{"compound": "4H-tin disulfide", "space_group": "P63mc, hexagonal", "system": "+4.5% biaxial strain in the (0001) plane", "method": "LDA", "volume [Å³ per atom]": 22.6}
{"compound": "tetragonal lithium oxide", "space_group": "P42/mnm, tetragonal", "system": "+0.75% uniaxial strain along [100]", "method": "r2SCAN", "volume [Å³ per atom]": 9.4, "expt.": "unstrained Li2O (Fm-3m): volume 8.19 Å³/atom (diffraction)"}
{"compound": "monoclinic LiLa2NbO6", "space_group": "P21/c, monoclinic", "system": "-1% biaxial strain in the (001) plane", "method": "r2SCAN", "volume [Å³ per atom]": 12.8}
{"compound": "monoclinic MgCu2SiO3Se", "space_group": "Cm, monoclinic", "method": "PBEsol+U", "volume [Å³ per atom]": 13.8}
{"compound": "orthorhombic Ba3Y", "space_group": "Pmm2, orthorhombic", "method": "r2SCAN", "volume [Å³ per atom]": 51.9}
{"compound": "trigonal VSnS2Se2", "space_group": "P-3m1, trigonal", "system": "-2% biaxial strain in the (0001) plane", "method": "rVV10", "volume [Å³ per atom]": 21.9}
{"compound": "Sn5PbS2Se4", "space_group": "C2/m", "method": "SOGGA", "volume [Å³ per atom]": 25.3}
{"compound": "tetragonal Hg4Ag3", "space_group": "I4/mmm, tetragonal", "method": "HISS", "volume [Å³ per atom]": 20.3}
{"compound": "SrAu2Ge2", "space_group": "I4/mmm", "method": "WC", "volume [Å³ per atom]": 21.9, "expt.": "volume 21.05 Å³/atom (diffraction)"}
{"compound": "rhombohedral In5N3As2", "space_group": "R-3m, rhombohedral", "method": "PET-OMat-S (machine-learned potential)", "volume [Å³ per atom]": 17.1}
{"compound": "tetragonal TaV3CN3", "space_group": "P4mm, tetragonal", "method": "r2SCAN", "volume [Å³ per atom]": 9.3}
{"compound": "triclinic InFeF6", "space_group": "P-1, triclinic", "system": "-0.5% uniaxial strain along [11-20]", "method": "r2SCAN", "volume [Å³ per atom]": 13.6}
{"compound": "tetragonal Cs2SnCl4Br2", "space_group": "I4/mmm, tetragonal", "method": "r2SCAN", "volume [Å³ per atom]": 33.7}
{"compound": "cubic MgZnY4O8", "space_group": "F-43m, cubic", "method": "r2SCAN", "volume [Å³ per atom]": 14.3}
{"compound": "tetragonal Cd2Zn3S4Se", "space_group": "I-4m2, tetragonal", "method": "MACE-MPA-0+D3(BJ) (machine-learned potential)", "volume [Å³ per atom]": 22.2}
{"compound": "LaNi2Ga", "space_group": "P63/mmc", "method": "r2SCAN", "volume [Å³ per atom]": 18.2}
{"compound": "D022 TaPd3", "method": "TM", "volume [Å³ per atom]": 15.1, "expt.": "volume 15.01 Å³/atom (diffraction)"}
{"compound": "cubic copper(I) tetracyanoborate", "space_group": "P-43m, cubic", "system": "-1.5% uniaxial strain along [001]", "method": "HSE06", "volume [Å³ per atom]": 16.0}
{"compound": "tetragonal Ga2SiS", "space_group": "I-42d, tetragonal", "method": "HSE06", "volume [Å³ per atom]": 21.7}
{"compound": "orthorhombic TiTa", "space_group": "Imma, orthorhombic", "method": "PET-OMat-S (machine-learned potential)", "volume [Å³ per atom]": 17.7}
{"compound": "orthorhombic V8NiPd", "space_group": "Cmmm, orthorhombic", "method": "HSE03", "volume [Å³ per atom]": 13.0}
{"compound": "rhombohedral In2Al2As3Sb", "space_group": "R3m, rhombohedral", "method": "HISS", "volume [Å³ per atom]": 26.7}
{"compound": "orthorhombic HZO", "space_group": "Cmmm, orthorhombic", "system": "at 3 GPa", "method": "PET-OMAD-S (machine-learned potential)", "volume [Å³ per atom]": 12.4}
{"compound": "cubic CuCoP", "space_group": "F-43m, cubic", "method": "HSE12s", "volume [Å³ per atom]": 12.0}
{"compound": "monoclinic Mg3PCl3", "space_group": "Pm, monoclinic", "method": "r2SCAN+SOC", "volume [Å³ per atom]": 27.3}
{"compound": "MgZn3Se2STe", "space_group": "Cm", "method": "PET-MAD-S 1.6 (machine-learned potential)", "volume [Å³ per atom]": 24.2}
{"compound": "monoclinic TiSn2Se6", "space_group": "C2/m, monoclinic", "method": "rVV10", "volume [Å³ per atom]": 25.7}
{"compound": "tetragonal Cr2NiPtN", "space_group": "P4/mmm, tetragonal", "method": "r2SCAN", "volume [Å³ per atom]": 11.9}
{"compound": "triclinic Au4Se4Br3Cl", "space_group": "P1, triclinic", "method": "PET-OMAD-S+D3(BJ) (machine-learned potential)", "volume [Å³ per atom]": 24.6}
{"compound": "orthorhombic V2Cu5Pd", "space_group": "C222, orthorhombic", "method": "MACE-MPA-0 (machine-learned potential)", "remark": "not the ground state", "volume [Å³ per atom]": 13.1}
{"compound": "Tl3SbSe3", "space_group": "R3m", "method": "PET-OMAD-S (machine-learned potential)", "volume [Å³ per atom]": 28.8}
{"compound": "Ba2HfZrO6", "space_group": "Fm-3m", "system": "-1% biaxial strain in the (001) plane", "method": "HSE06", "volume [Å³ per atom]": 14.3}